(110) antifluorite Rh2P surface by DFT-PBE => surface formation energy 1.66 J/m2
InScLa2 in Fm-3m by DFT-PBE => magnetic moment 0.18 Bohr magnetons per atom
beta-Li3N by DFT-PBEsol => volume per atom 8.4 Å^3/atom [measured: Li3N (P6/mmm): volume = 11.36 Å³/atom (diffraction)]
GaIr3 in Pm-3m by DFT-r2SCAN => computed band-gap energy 0.00 eV
SiO2: α-quartz with 1 O and 1 P added, and 1 Si removed, in charge state +1, structure 46b36d by PBEsol => total energy change from the initial state -2.32 eV
ThNF in R-3m by DFT-HSE06 => computed band-gap energy 3.28 eV [measured: band gap = 3.0 eV (approximate experimental value)]
BaRaO2 in P-3m1 by DFT (LDA) => volume per atom 21.1 Å^3/atom
BiLaO2Te in I4mm by r2SCAN+D4 => magnetic moment 0.00 Bohr magnetons per atom